Simulation summary

Calculations on GaS in P-6m2 (-1.5% biaxial strain parallel to (0001)) with PBE+D3(BJ) (remark: without LO-TO splitting) yield a highest Γ-point phonon frequency of 369 1/cm. As measured, unstrained GaS (β, P63/mmc) has a highest zone-centre phonon of 359.9 cm⁻¹ (298 K, A1g mode, Raman).
With r²SCAN, we obtain for MnSe<sub>2</sub>O<sub>6</sub> in P2<sub>1</sub>/c (uniaxially strained by +3% along [001]) a magnetic moment per atom of 0.33 Bohr magnetons per atom.
Calculations on Ge<sub>4</sub>SiC<sub>3</sub> in P3m1 with LDA yield a DOS near E<sub>F</sub> (about ±0.2 eV) of 0.222 states/eV per atom.
With MACE-MPA-0 (machine-learned potential), we obtain for TaWCo<sub>3</sub>Cu in R3m a ΔE<sub>f</sub> of 0.01 eV/atom.
Calculations on PtGe in F-43m (at 4 GPa) with PBEsol yield a lattice parameter a of 5.493 Å, a calculated density of 10.73 g/cm3, a nearest-neighbor distance averaged over all atoms of 2.379 Å and an average Pt-site bond length (4 nearest neighbors) of 2.379 Å.
Calculations on InAlAsBi in R3m with WC yield a ΔE<sub>f</sub> of -0.09 eV/atom.
Calculations on chalcopyrite MgSiAs<sub>2</sub> with HSE06@PBE yield a calculated band gap of 1.75 eV. Experimentally, it has an optical gap of 1.83 eV (at an unstated temperature).
With PBEsol+D3, we obtain for ordered Sn<sub>1.5</sub>Ge<sub>0.5</sub>SiN<sub>4</sub> in Pm (uniaxially strained by +1% along [001]) a m<sub>e</sub>* of 0.24 m_e.
Calculations on YGa<sub>5</sub>N<sub>6</sub> in P-3m1 with PET-OMAD-S (machine-learned potential) (remark: without LO-TO splitting) yield a highest Γ-point phonon frequency of 645 1/cm.
With LDA, we obtain for wurtzite GaAs (biaxially strained by +2.4% in the (0001) plane, cell otherwise fixed) an E<sub>strain</sub> of 14.19 meV atom⁻¹ and a mean in-plane stress σ<sub>∥</sub> (positive = tensile) of 4.009 GPa.
Calculations on zinc-blende CdS in F-43m with GW (G0W0 from LDA) yield a calculated band gap of 1.99 eV. Experimentally, CdS (F-43m) has a band gap of 2.42 eV (sphalerite, 298 K).
With LDA, we obtain for TiRe3S4Te4 in R3m a volume per atom of 20.9 Å³/atom.
With SevenNet-0 (machine-learned potential), we obtain for ordered In<sub>1.5</sub>Al<sub>0.5</sub>O<sub>3</sub> in R-3 (R3 atomic arrangement with 12% mixed pairs) a ΔE<sub>f</sub> of -1.89 eV/atom.
With r²SCAN, we obtain for Sr<sub>3</sub>MgCrO<sub>6</sub> in C2/c a largest atomic spin magnetic moment of 2.000 μ_B.
Calculations on HfVCN in R3m with PBEsol yield a DOS near E<sub>F</sub> (about ±0.2 eV) of 0.439 states/eV per atom and an average band velocity magnitude at E<sub>F</sub> of 4.087 10⁵ m/s.
Calculations on AuAg<sub>3</sub>Sn<sub>4</sub> in P2/m with PBE yield a DOS near E<sub>F</sub> (about ±0.2 eV) of 0.358 states/eV per atom.